{"formula": "Li2SrGeS4", "sg": "I-42m", "xc": "DFT (r2SCAN)", "D_calc [g/cm³]": 2.98, "decomposition energy (negative if stable) [meV atom⁻¹]": -40, "cohesion energy [eV atom⁻¹]": 4.02, "lab value": "density = 3.027 g/cm³ (tetragonal, calculated from X-ray cell)"}
{"formula": "Cd2Sn2AsP3", "sg": "C2", "xc": "Boltzmann equation in r²SCAN", "off-diagonal fraction κ_OD/κ_L at room temperature (BTE, r2SCAN) [%]": 0.42, "lattice thermal conductivity anisotropy ratio κ_max/κ_min at room temperature (BTE, r2SCAN)": 1.15, "smallest principal value of the lattice thermal conductivity tensor at room temperature from the Boltzmann transport equation with r²SCAN [W m⁻¹ K⁻¹]": 11.35, "average phonon broadening relative to mode frequency at room temperature from the BTE with the r2SCAN functional [%]": 0.89, "average lattice thermal conductivity at room temperature from the Boltzmann transport equation with r2SCAN [W m⁻¹ K⁻¹]": 12.29}
{"formula": "BaCuSb", "sg": "P63/mmc", "xc": "DFT (r2SCAN)", "enthalpy of formation [eV atom⁻¹]": -0.84}
{"formula": "MgGa2SnN4", "sg": "I-42m", "xc": "a thermal average over PBEsol's bands (fitted to HSE06's)", "electron conductivity mass m*_c from the HSE06 band structure [m0]": 0.192}
{"formula": "Dy2Hg3", "sg": "P21/m", "xc": "anisotropic Eliashberg theory in r²SCAN", "T_c (anisotropic Eliashberg, r2SCAN) [K]": 0.3}
{"formula": "Bi2Ge3O9", "sg": "P63/m", "xc": "HSE06+D3", "calculated lowest direct bandgap [eV]": 4.60, "D_calc [g/cm³]": 6.31, "decomposition energy (negative if stable) [meV atom⁻¹]": 34}
{"formula": "Ca7Sb3N2", "sg": "I4/mmm", "xc": "DFT (r2SCAN)", "wavenumber of the lowest optical phonon at the Γ point [cm-1]": 57, "highest Γ-point phonon frequency without LO–TO splitting [cm-1]": 368}
{"formula": "cubic barium zirconium oxide", "xc": "r²SCAN with independent particles and HSE06's gap, at 589 nm", "birefringence at 589 nm (if below the direct band gap)": 0.000, "real part of the refractive index at 589 nm (provided the direct gap exceeds the photon energy)": 2.08}
{"formula": "Ca2VO4", "sg": "Fd-3m", "xc": "HSE06 with independent particles", "ion-clamped IPA dielectric constant computed on HSE06 bands": 3.58, "optical absorption coefficient at 193 nm (HSE06 bands) [per μm]": 28.46}
{"formula": "Zn3ScGaO6", "sg": "R3m", "xc": "DFT (r2SCAN)", "compression modulus [GPa]": 171}
{"formula": "ZnAlAsSe", "sg": "Cc", "xc": "r²SCAN+rVV10", "compression modulus [GPa]": 69}
{"formula": "PbSb2Te4", "sg": "R-3m", "xc": "r²SCAN+rVV10", "compression modulus [GPa]": 33}
{"formula": "Fe5Zn4", "sg": "I4/mmm", "xc": "DFT (r2SCAN)", "average volume per atom [Å3/atom]": 12.5}
{"formula": "Fe7Ir", "sg": "Im-3m", "xc": "DFT (r2SCAN)", "absorption length at 30.4 nm (TDDFT) [nm]": 16.0, "absorption length at 58.4 nm (TDDFT) [nm]": 6.5, "TD-DFT reflectivity R at λ = 30.4 nm [%]": 1.12, "TD-DFT reflectivity R at λ = 58.4 nm [%]": 15.8}
{"formula": "Y2Hf2N3", "sg": "C2/m", "xc": "DFT (r2SCAN)", "compression modulus [GPa]": 166}
{"formula": "chromium(III) tetraphosphate", "sg": "P21/c", "xc": "r²SCAN+U", "compression modulus [GPa]": 70}
{"formula": "Ti3V2O9", "sg": "C2/c", "xc": "Boltzmann equation in r²SCAN+U", "proportion of κ_lat due to intermode phonon tunnelling at room temperature (Boltzmann transport, r²SCAN+U) [%]": 14.56, "average frequency-normalised phonon broadening at room temperature from r2SCAN+U Boltzmann transport calculations [%]": 2.43}
{"formula": "CoSn(BO3)2", "sg": "R-3", "xc": "Boltzmann equation in the hybrid HSE06", "relative coherence contribution to the lattice thermal conductivity at room temperature (BTE, HSE06) [%]": 1.75, "average phonon broadening relative to mode frequency at room temperature from the BTE with the HSE06 hybrid functional [%]": 1.02}
{"formula": "Pt3Ag4", "sg": "R-3m", "xc": "DFT (r2SCAN)", "magnetic moment [Bohr magnetons per atom]": 0.00}
{"formula": "BaCdSbF", "sg": "P4/nmm", "xc": "HSEsol", "enthalpy of formation [eV atom⁻¹]": -1.96}
{"formula": "ZnCoF6", "sg": "R-3", "xc": "DFT (r2SCAN)", "D_calc [g/cm³]": 4.13, "decomposition energy (negative if stable) [meV atom⁻¹]": -5, "cohesion energy [eV atom⁻¹]": 3.54}
{"formula": "ScAlCO", "sg": "R-3m", "case": "temperature: 300, carriers: holes, doping: 19", "xc": "AMSET in r²SCAN", "p-type carrier mobility at room temperature computed with AMSET [cm² V⁻¹ s⁻¹]": 123, "AMSET-predicted Seebeck coefficient α at n_h = 10¹⁹ cm⁻³ and T = 300 K [μV/K]": 309, "maximum p-type power factor at room temperature from AMSET [μW/(cm K²)]": 20.7}
{"formula": "CdAsP", "sg": "I212121", "xc": "r²SCAN+rVV10", "G-modulus [GPa]": 26, "elastic modulus (E) [GPa]": 66}
{"formula": "Li2MgHfS4", "sg": "I-4m2", "xc": "r²SCAN+rVV10", "enthalpy of formation [eV atom⁻¹]": -1.70}
{"formula": "SrZnMoF7", "sg": "P21/c", "xc": "DFT (r2SCAN)", "average volume per atom [Å3/atom]": 13.1}
{"formula": "ZrFe3Si2", "sg": "C2/m", "xc": "r²SCAN+DMFT at 600 K with a fixed double counting", "resistivity change with the assumed scattering rate scaled by 0.1 [%]": 11, "paramagnetic-state electron thermal conductivity at 600 K from dynamical mean-field theory [W m⁻¹ K⁻¹]": 8.4}
{"formula": "Na2Sn(BO3)2", "sg": "R-3", "xc": "HSE06, with r²SCAN's spin-orbit correction", "calculated absorber energy bandgap (E_g) in the photodiode [eV]": 5.29}
{"formula": "Pt3Bi2S2", "sg": "I213", "xc": "DFT (PBEsol)", "magnetic moment [Bohr magnetons per atom]": 0.00}
{"formula": "kyanite (Al2SiO5)", "sg": "P-1", "xc": "DFT (r2SCAN)", "average volume per atom [Å3/atom]": 9.2, "lab value": "volume = 9.17 Å³/atom (298 K, diffraction)"}
{"formula": "CaLaFeTaO6", "sg": "Pc", "xc": "r²SCAN+U", "maximum atomic magnetic moment μ_max [μ_B]": 3.45, "spontaneous magnetization [T]": 0.00, "energy gain of the FM state over the most stable alternative spin configuration [meV per magnetic atom]": -5}
{"formula": "Rb2Sb3Te6", "sg": "C2/m", "xc": "r²SCAN+rVV10", "a-axis plasma frequency [eV]": 2.38, "ħω_p,b [eV]": 2.35, "ω_p,c [eV]": 0.79, "maximum plasma frequency over all directions [eV]": 2.38}
{"formula": "BiGa2S4", "sg": "P4/nnc", "case": "temperature: 300", "xc": "Boltzmann equation in PET-MAD, on a structure that the potential relaxed and DFT didn't", "directionally averaged lattice contribution to the thermal conductivity at room temperature (MLFF + BTE) [W m⁻¹ K⁻¹]": 4.12, "average isotopically pure lattice thermal conductivity at room temperature (BTE, machine-learning potential) [W m⁻¹ K⁻¹]": 4.18, "average phonon linewidth-to-frequency ratio at room temperature from the Boltzmann transport equation with a machine-learned interatomic potential [%]": 1.89, "coherence (tunnelling) conductivity normalised to total κ_L at room temperature (BTE, MLIP force constants) [%]": 4.52, "MLIP-BTE ratio of four-phonon to total scattering for heat-conducting modes at room temperature [%]": 7.7, "phonon MFP at 50% of cumulative κ_L at room temperature from the Boltzmann transport equation with an MLIP [nm]": 45.9}